According to DFT-PBEsol, In substituting for Sn in SnGe in Pmma (6.25% In) has a lattice parameter along the a axis of 4.253 Å, a lattice parameter b of 4.331 Å, a c of 6.188 Å, an avg. dopant–NN distance (4 neighbors) of 2.686 Å and a change in average atomic volume of -0.229 %.

According to DFT-PBE, Be2 Cr1 in #194 (remark: doubtful) has a lattice parameter along the a axis of 4.204 Å, a c of 6.893 Å, a D$_{calc}$ of 4.409 g/cc, an average nearest-neighbor distance of 2.201 Å and a shortest interatomic distance of 2.057 Å. As measured, Be2 Cr1 (P63/mmc) has a = 4.259, c = 6.975 Å (MgZn2 type) and a density of 4.245 g/cm³ (X-ray density).

At the DFT-PBE level, Cl2 Cu1 Li1 in #156 shows a lattice parameter along the a axis of 3.877 Å, a c of 6.271 Å, a D$_{calc}$ of 2.876 g/cc, an average nearest-neighbor distance of 2.356 Å and a shortest interatomic distance of 2.349 Å.

At the DFT-PBEsol level, Pb substituting for Bi in K2AgBiSb2 in P-4m2 (1 in 4) shows a lattice parameter along the a axis of 4.932 Å, a c of 8.128 Å, an avg. dopant–NN distance (4 neighbors) of 3.005 Å and a change in average atomic volume of -0.106 %.

According to DFT-PBEsol, ordered In$_{0.25}$Al$_{0.75}$P in #121 has a lattice parameter along the a axis of 5.568 Å, a c of 11.12 Å, a D$_{calc}$ of 3.080 g/cc, an average nearest-neighbor distance of 2.387 Å and a P–neighbour distance averaged over the 4 closest atoms of 2.412 Å.

According to PBE+D3(BJ), 2H-LaBr$_2$ has a lattice parameter along the a axis of 4.076 Å, a c of 13.69 Å, a D$_{calc}$ of 5.037 g/cc, an average nearest-neighbor distance of 3.034 Å and a mean interlayer spacing ⟨d⟩ of 6.844 Å. Measurements on LaBr2 (P63/mmc) find a = 4.099, c = 13.9 Å (diffraction).

According to DFT-PBEsol, ordered Zr$_{0.5}$Hf$_{0.5}$TaN in #99 has a lattice parameter along the a axis of 3.087 Å and a c of 9.005 Å.

At the DFT-PBE level, the point defect I$_{\mathrm{Te}}$ (site 2 of 6) in a sheet of Bi1 Sb3 Te6 (1-in-12 replacement) shows a lattice parameter along the a axis of 4.451 Å, a lattice parameter b of 7.551 Å, a vertical distance between the top and bottom atoms of 7.599 Å, an avg. dopant–NN distance (3 neighbors) of 3.250 Å and a relative variation of the area per atom of 3.018 %.

At the DFT-PBE level, the point defect O$_{\mathrm{N}}$ (site 4 of 4) in N8 Sc7 Y1 in #166 (O doping level: 12.5%) shows a lattice parameter along the a axis of 3.223 Å, a c of 63.27 Å, an avg. dopant–NN distance (6 neighbors) of 2.364 Å and a change in average atomic volume of -0.507 %.

According to DFT-PBEsol, Cl3 Cs1 Ni1 in #194 has a lattice parameter along the a axis of 7.100 Å, a c of 5.849 Å, a D$_{calc}$ of 3.876 g/cc, an average nearest-neighbor distance of 2.607 Å and a shortest interatomic distance of 2.370 Å. Experiment gives it a = 7.18, c = 5.93 Å (smaller two-molecule cell, electron diffraction).

According to DFT (r2SCAN), half-Heusler TiCoSb has a lattice parameter along the a axis of 5.854 Å, a D$_{calc}$ of 7.567 g/cc, an average nearest-neighbor distance of 2.535 Å and a shortest interatomic distance of 2.535 Å. Experiment gives it a = 5.883 Å (C1b half-Heusler, X-ray powder diffraction).

At the DFT-PBE level, L12 AlCu$_3$ in #221 shows a lattice parameter along the a axis of 3.698 Å.

According to DFT (r2SCAN), SnSiO4 in Cmmm has a lattice parameter along the a axis of 6.255 Å, a lattice parameter b of 6.427 Å and a c of 2.950 Å.

According to DFT (LDA), B1 Cs1 O8 P2 Zn1 in #2 has a lattice parameter along the a axis of 7.434 Å, a lattice parameter b of 7.670 Å, a c of 7.869 Å, a D$_{calc}$ of 3.738 g/cc, an average nearest-neighbor distance of 1.638 Å and a P–neighbour distance averaged over the 4 closest atoms of 1.539 Å. In experiments on B1 Cs1 O8 P2 Zn1 (P-1), a = 7.506, b = 7.914, c = 8.038 Å (on the paper's own axes) and the density is 3.545 g/cm³ (triclinic, calculated from X-ray cell).

At the DFT (LDA) level, a sheet of InB2N3 shows a lattice parameter along the a axis of 4.839 Å and a vertical distance between the top and bottom atoms of 0.000 Å.

According to DFT-PBEsol, the point defect Al$_{\mathrm{In}}$ (site 1 of 2) in Ga2 In1 N3 in #8 (1-in-4 replacement) has a lattice parameter along the a axis of 16.93 Å, a lattice parameter b of 3.255 Å, a c of 5.656 Å, an avg. dopant–NN distance (4 neighbors) of 1.927 Å and a change in average atomic volume of -3.165 %.

According to DFT-PBEsol, Ga substituting for Si in Mg2GeSiN4 in Pc (1 in 4) has a lattice parameter along the a axis of 5.107 Å, a lattice parameter b of 5.439 Å, a c of 8.327 Å, an avg. dopant–NN distance (4 neighbors) of 1.920 Å and a change in average atomic volume of 1.897 %.

At the DFT-PBE level, Cd1 Se1 Sn2 Te2 in #11 shows a lattice parameter along the a axis of 7.577 Å, a lattice parameter b of 4.387 Å, a c of 10.69 Å, a D$_{calc}$ of 6.393 g/cc, an average nearest-neighbor distance of 3.027 Å and a lattice parameter β (conventional cell) of 90.10 degrees.

According to DFT-PBEsol, β-MoSi2 in P6222 has a lattice parameter along the a axis of 4.580 Å, a c of 6.574 Å, a D$_{calc}$ of 6.346 g/cc, an average nearest-neighbor distance of 2.554 Å and a shortest interatomic distance of 2.549 Å. Measurements on it find a = 4.596, c = 6.55 Å (β, CrSi2 type) and a density of 6.32 g/cm³ (β, CrSi2 type).

At the DFT-PBEsol level, N2 Nb2 Si1 Ta2 in #22 shows a lattice parameter along the a axis of 6.528 Å, a lattice parameter b of 6.530 Å, a c of 9.010 Å, a D$_{calc}$ of 10.44 g/cc, an average nearest-neighbor distance of 2.143 Å and a Si–neighbour distance averaged over the 6 closest atoms of 2.350 Å.

According to DFT (LDA), ordered Al$_{0.5}$Ga$_{0.5}$P in #115 has a lattice parameter along the a axis of 3.829 Å and a c of 5.411 Å.

At the DFT-PBEsol level, C1 Nb1 Ta1 in #156 shows a lattice parameter along the a axis of 3.102 Å, a c of 4.933 Å, a D$_{calc}$ of 11.55 g/cc, an average nearest-neighbor distance of 2.178 Å and a shortest interatomic distance of 2.177 Å.

According to DFT-PBE, the point defect Si$_{\mathrm{P}}$ (next to 3 B and 1 Ga) in B1 Ga1 P2 in #160 (+1.6% biaxial strain in the (0001) plane (cubic {111}), 1 in 14 substituted) has a lattice parameter along the a axis of 3.602 Å, a c of 17.77 Å, an avg. dopant–NN distance (4 neighbors) of 2.233 Å and a change in average atomic volume of 0.719 %.

At the DFT (r2SCAN) level, the point defect Bi$_{\mathrm{Sb}}$ in La2 Sb1 in #139 (1-in-10 replacement) shows a lattice parameter along the a axis of 4.659 Å, a c of 18.33 Å, an avg. dopant–NN distance (9 neighbors) of 3.442 Å and a change in average atomic volume of 0.371 %.

At the DFT-PBEsol level, cubic perovskite PbGeO$_3$ shows a lattice parameter along the a axis of 3.842 Å.

According to DFT-PBEsol, ordered Mg$_{0.75}$Hg$_{0.25}$S$_{0.25}$Te$_{0.75}$ in #156 has a lattice parameter along the a axis of 4.453 Å and a c of 14.32 Å.

At the DFT (r2SCAN) level, the point defect Zn$_{\mathrm{Ga}}$ (4-fold site) in Ga3 Te4 in #227 (Zn doping level: 8.33%) shows a lattice parameter along the a axis of 11.70 Å, an avg. dopant–NN distance (4 neighbors) of 2.661 Å and a change in average atomic volume of -0.685 %.

At the DFT (LDA) level, TaW in Cmmm shows a lattice parameter along the a axis of 3.184 Å, a lattice parameter b of 4.542 Å, a c of 4.466 Å, a D$_{calc}$ of 18.76 g/cc, an average nearest-neighbor distance of 2.742 Å and a shortest interatomic distance of 2.742 Å.

According to DFT (r2SCAN), Cl substituting for S (next to 1 Hg and 3 Zn) in HgZnS2 in P63mc (1 in 16) has a lattice parameter along the a axis of 3.998 Å, a c of 13.42 Å, an avg. dopant–NN distance (4 neighbors) of 2.784 Å and a change in average atomic volume of 2.743 %.

According to DFT-PBEsol, the point defect La$_{\mathrm{Sr}}$ in tetragonal SrHfO$_3$ in #140 (1-in-6 replacement) has a lattice parameter along the a axis of 5.702 Å, a c of 8.268 Å, an avg. dopant–NN distance (8 neighbors) of 2.682 Å and a change in average atomic volume of 0.016 %.

According to DFT-PBE, Mo1 N3 Ta1 W1 in #156 has a lattice parameter along the a axis of 2.904 Å and a c of 8.627 Å.

At the DFT-PBEsol level, the point defect O$_{\mathrm{N}}$ in ordered Ga$_{0.25}$Al$_{0.75}$N in #215 (1-in-16 replacement) shows a lattice parameter along the a axis of 4.412 Å, an avg. dopant–NN distance (4 neighbors) of 1.980 Å and a change in average atomic volume of 0.369 %.